Simulation summary

With r2SCAN, we obtain for Sc3PtZn3Si2 (space group P-62m) a formation energy per atom of -0.82 eV atom⁻¹.

With rVV10, we obtain for ordered Al0.25Ga0.75SF (space group P3m1) a formation energy per atom of -1.70 eV atom⁻¹.

With MACE-MPA-0 (machine-learned potential), we obtain for Mg3HfTi2Pd6 (space group Cmmm) a formation energy per atom of -0.67 eV atom⁻¹.

Calculations on ordered inverse spinel Mg2TiO4 with r2SCAN yield a formation energy per atom of -3.22 eV atom⁻¹. In experiments on Mg2TiO4 (alloy, Fd-3m), the formation enthalpy is -2163 kJ/mol (298 K, quoted from thermochemical tables).

Calculations on MnFe3Ni (space group I4mm) with PBEsol yield a formation energy per atom of 0.10 eV atom⁻¹.

With r2SCAN, we obtain for ordered Cs2Sr0.5Ca0.5MgBi2 (space group I-42m) a formation energy per atom of -0.76 eV atom⁻¹.

With r2SCAN, we obtain for Ag2HfS2Te (space group C2/m) a formation energy per atom of -0.78 eV atom⁻¹.

With r2SCAN+rVV10, we obtain for CaNi2In2 (space group C2/m) a formation energy per atom of -0.28 eV atom⁻¹.

With PBEsol+D3(BJ), we obtain for RbSe (space group P-62m) (remark: doubtful: it includes the strain energy of another functional's geometry) a formation energy per atom of -0.91 eV atom⁻¹.

With r2SCAN, we obtain for Hf12Ir3Pt (space group Fm-3) a formation energy per atom of -0.51 eV atom⁻¹.

Calculations on TiRhAs (space group P-62m) with PET-OMAD-S (machine-learned potential) yield a formation energy per atom of -0.88 eV atom⁻¹.

Calculations on Ba2Ag2Sn (space group C2/c) with PET-MAD-S 1.6 (machine-learned potential) yield a formation energy per atom of -0.51 eV atom⁻¹.